According to PET-OMAD-S (machine-learned potential), rhombohedral BaPbSSe in R3m, #160 (remark: without LO-TO splitting) has a highest optical phonon frequency at Γ of 188 cm^-1.

At the r2SCAN level, orthorhombic MoO₈V₂ in Cmm2, #35 (ε_biax = -2% in the (001) plane) (remark: doubtful: two programs disagree under PBEsol) shows a calculated bandgap energy of 1.6 eV.

According to PBEsol, rhombohedral CaO₆PbSrZr in R3, #146 (-0.8% uniaxial deformation along [11̄00]) has a static dielectric constant of 22.

At the PBEsol level, Ba2FeO3 in Immm (remark: doubtful) shows a V/N of 16 Å³/atom.

According to r2SCAN, orthorhombic O₄SnSr₂ in Cmce, #64 (ε_biax = -1% in the (100) plane) has a lowest optical-branch frequency at the BZ center (negative for an imaginary mode) of 29.78 cm^-1.

At the LDA level, tetragonal Ca₂InLaO in P4/mmm, #123 shows a V/N of 23 Å³/atom.

At the PBEsol level, rhombohedral Cd₃HgMgTe₅ in R3m, #160 (remark: without LO-TO splitting) shows a highest optical phonon frequency at Γ of 259 cm^-1.

According to HSEsol, monoclinic Ge₅P₆Si in Cm, #8 (remark: doubtful) has a calculated lowest direct band-gap energy E_dir of 1.380 eV.

At the r2SCAN0 level, tetragonal Ga₂SSe₂ in I4₁md, #109 shows a calculated lowest direct band-gap energy E_dir of 3.768 eV.

At the r2SCAN level, monoclinic C₂F₄InLu₃ in Cm, #8 (remark: doubtful) shows a hole eff. mass (directional harmonic avg.) of 0.710 mₑ.

According to r2SCAN+rVV10, trigonal SSe₇Sn₂W₂ in P3m1, #156 has a ΔE_f of -0.3 eV per atom.

At the WC level, cubic CuRhRuTa in F4̄3m, #216 shows a ΔE_f of -0.3 eV per atom.

According to PBEsol, W4Nb2C3Si3 in P3m1 has an incompressibility of 272 GPa.

According to r2SCAN+D3(BJ)-ATM, trigonal IrNaS₂ in P3̄m1, #164 has a static dielectric constant of 10.

According to PBEsol, NbPdS2 in P-6m2 has a volumetric mass density of 6.366 g/cm3, an average nearest-neighbor distance ⟨d_NN⟩ of 2.311 Å, an a of 3.205 Å, a cell length c of 7.724 Å and an average of the 6 shortest interatomic distances from the Nb site of 2.443 Å.

At the r2SCAN level, cubic CdPd₇ in Fm3̄m, #225 (+2.4% uniaxial deformation along [110]) shows a D(E) averaged from about 0.2 eV below to about 0.2 eV above E_F of 1.347 states/eV per atom, an E(ε) − E(0) of 3.046 meV atom⁻¹ and a uniaxial stress (tension positive) of 2.403 GPa.

According to MS-PBEl, YScIn2N4 in R3m (-1% uniaxial strain along [0001]) has a calculated lowest direct band-gap energy E_dir of 1.683 eV.

According to LDA, tetragonal AgCa₂Sr in P4mm, #99 has a D(E) averaged from about 0.2 eV below to about 0.2 eV above E_F of 0.922 states/eV per atom and an average v_F of 3.286 10⁵ m/s.

According to PET-OMat-S (machine-learned potential), L12 Pt₃Ti (+2% uniaxial deformation along [111]) has a V/N of 16 Å³/atom. In experiments on unstrained Pt3Ti (Pm-3m), the volume is 14.80 Å³/atom (diffraction).

According to PET-OMat-S (machine-learned potential), tetragonal Ge₄Ni₂TiZr in P4mm, #99 (at p = 10 GPa) (remark: without LO-TO splitting) has a highest optical phonon frequency at Γ of 298 cm^-1.

At the HSE06 level, pyrite-type O₂Os shows a calculated bandgap energy of 0.0 eV.

At the PBE0 level, rhombohedral Mg₂SSe₄Zn₃ in R3m, #160 ((101̄0) plane strained biaxially by +1.6%, remaining dimensions unchanged) shows a calculated bandgap energy of 3.1 eV.

At the evGW@r2SCAN level, orthorhombic La₂N₄W in Fddd, #70 shows a calculated bandgap energy of 2.7 eV.

At the MACE-MPA-0 (machine-learned potential) level, IrGaS in Pmn21 shows a V/N of 17 Å³/atom.

At the PET-OMat-S (machine-learned potential) level, Sc2InYN4 in Cm (remark: without LO-TO splitting) shows a highest optical phonon frequency at Γ of 579 cm^-1.

At the r2SCAN level, cubic BaMgMoO₆Sr in F4̄3m, #216 (remark: doubtful) shows a hole eff. mass (directional harmonic avg.) of 1.500 mₑ.

According to HSE06, orthorhombic BiInPb₂S₅ in Cmc2₁, #36 has a volumetric mass density of 6.441 g/cm3, an average nearest-neighbor distance ⟨d_NN⟩ of 2.606 Å, an a of 4.049 Å, a unit cell dimension b of 18.54 Å, a cell length c of 12.34 Å and an average of the 8 shortest interatomic distances from the Pb site of 3.213 Å.

At the r2SCAN level, MoCu3 in Pmmn (on the lattice of MoNi3) shows a D(E) averaged from about 0.2 eV below to about 0.2 eV above E_F of 0.792 states/eV per atom.

According to PBEsol, monoclinic GeSeTeTl₂ in P2₁/m, #11 has an incompressibility of 20 GPa.

According to r2SCAN, orthorhombic PbSe₄Sn₃ in Cmmm, #65 has a volumetric mass density of 6.578 g/cm3, an average nearest-neighbor distance ⟨d_NN⟩ of 3.011 Å, an a of 8.552 Å, a unit cell dimension b of 12.12 Å, a cell length c of 4.281 Å and a mean Se–neighbor distance (6 nearest neighbors) of 3.027 Å.

At the PBEsol level, Mg3CdHg2Se6 in C2/m (remark: doubtful) shows an average electronic part of the relative permittivity of 7.103 and an isotropically averaged refractive index n(λ → ∞) of 2.665.

According to HSE06, hexagonal LiSbSr in P6₃/mmc, #194 has a volumetric mass density of 4.272 g/cm3, an average nearest-neighbor distance ⟨d_NN⟩ of 3.002 Å, an a of 4.785 Å, a cell length c of 8.481 Å and an average of the 3 shortest interatomic distances from the Sb site of 2.763 Å.